Calculated properties

O8 Si1 Sn1 Ti1 Zr1 (P-1) / DFT-PBE / volume 11.0 Å³ per atom
Al1 Ga2 N3 (P3m1), neutral N self-interstitial (Nᵢ), 36-atom cell / DFT (LDA) / net spin moment of the cell 1 μB / largest spin moment on one atom 0.493 μB
face-centered cubic platinum, (001)-oriented surface, 3.9 Å film / MEAM (force field) / surface energy 2.25 J/m² [lab value: Pt (Fm-3m): mean surface energy = 2.28 J/m² (at the melting point)]
As1 Nb1 P1 Ta1 (Imm2), (010)-oriented surface, 5.1 Å film / DFT-PBE / surface energy 2.52 J/m²
Ge1 O6 Sc2 Zn1 (R3) / revPBE (remark: doubtful: it includes the strain energy of another functional's geometry) / energy of formation -2.35 eV per atom
C2 Ta1 Ti1 (P4/mmm), (110)-oriented surface, 6.6 Å film / DFT-PBEsol / work function 3.76 eV
Co1 Ni1 Si4 (R-3m) / DFT-PBEsol / lattice constant a 3.770 Å / lattice constant c 18.50 Å / density 5.031 g/cm³ / mean distance to the nearest neighbour 2.290 Å / mean distance from Co to its 8 nearest neighbours 2.292 Å
As1 Br1 Cr1 Cu1 (R3m) / DFT-PBE / energy of formation -0.01 eV per atom
Ge1 Si1 (C2/c), (100)-oriented surface, 9.6 Å film, hydrogen-capped / DFT (r2SCAN) / ionization potential 4.79 eV
C54 titanium disilicide / DFT (LDA) / lattice constant a 4.735 Å / lattice constant b 8.137 Å / lattice constant c 8.444 Å / density 4.248 g/cm³ / mean distance to the nearest neighbour 2.508 Å / shortest distance between two atoms 2.503 Å [lab value: a = 4.8, b = 8.27, c = 8.55 Å (quoted from Rosenkranz and Frommeyer, on the paper's own axes), density = 4.07 g/cm³]
Hf2 Se6 Zr1 (C2/m), freestanding sheet, 2 layers / PBE0@PBE / computed smallest direct gap 2.023 eV
C1 Ge3 (P3m1), (11-20)-oriented surface, 3.6 Å film / PET-MAD-S 1.6 (machine-learned potential) / surface energy 0.48 J/m²
C1 N1 Zr2 (R-3m), (10-10)-oriented surface, 3.8 Å film / PET-MAD-S 1.6 (machine-learned potential) / surface energy 2.79 J/m²
CaHfO2F2 (R3m), neutral Ca vacancy, 24-atom cell / DFT-PBEsol / mean outward shift of the defect site's first shell of neighbours 0.115 Å / largest shift of a host atom 0.151 Å
C1 Hf1 N3 Zr3 (Pmmm), neutral N antisite on the C site (N_C), 32-atom cell, from the pure elements / DFT-PBEsol / defect formation energy -1.78 eV
In3Cu5O4 (P2) / DFT (r2SCAN) (remark: doubtful: it includes the strain energy of another functional's geometry) / energy of formation -0.51 eV per atom